Simulation summary

MACE-MPA-0 (machine-learned potential) run on tetragonal MnFe2PtCo2 in No. 99 finished: volume = 12.6 Å³ per atom
BEEF-vdW run on monoclinic LiP2VS6 in No. 13 (remark: not the ground state) finished: magnetic moment = 0.20 Bohr magnetons per atom
DFT-r2SCAN run on orthorhombic AgHgSI in No. 51, biaxial ε_∥ = +0.8%, (001) plane finished: volume = 30.0 Å³ per atom [measured: unstrained AgHgSI (Pmma): volume 29.06 Å³/atom (diffraction)]
r2SCAN-L run on cubic Rb2MgMnF6 in No. 225, ferromagnetic finished: calculated band gap E_g = 3.37 eV
PBEsol+DMFT run on tetragonal CrPt6Bi in No. 123 finished: largest persistent d-electron local moment in the paramagnet = 3.909 μ_B, largest instantaneous d-electron local moment = 4.064 μ_B
HSE12s run on monoclinic FeCoPd4Pt10 in No. 12 finished: calculated band gap E_g = 0.00 eV
WC run on tetragonal K2CdSiSe4 in No. 121 finished: ΔE_f = -0.72 eV atom⁻¹
DFT-HSE06 run on tetragonal Na2BaSiSe4 in No. 121 finished: calculated band gap E_g = 3.22 eV
r2SCAN+rVV10 run on trigonal W2Mo2STe7 in No. 156 finished: a-axis lattice constant = 3.493 angstrom, c = 28.06 angstrom, ρ_calc = 8.315 g/cc, mean nearest-neighbour distance = 2.676 angstrom
DFT-HSE06 run on tetragonal Sc4LiAg3 in No. 123 (remark: without LO-TO splitting) finished: highest-frequency Γ mode without LO–TO splitting = 373 1/cm
HSEsol run on rhombohedral In5Al3P4Sb4 in No. 160, biaxial ε_∥ = -0.8%, (0001) plane finished: calculated min. direct gap = 0.246 eV, E(ε) − E(0) = 1.411 meV per atom, ⟨σ_∥⟩ (tension positive) = -1.057 GPa
DFT-r2SCAN run on rhombohedral BaMg2As2O8 in No. 148 finished: effective mass of electrons = 0.45 m0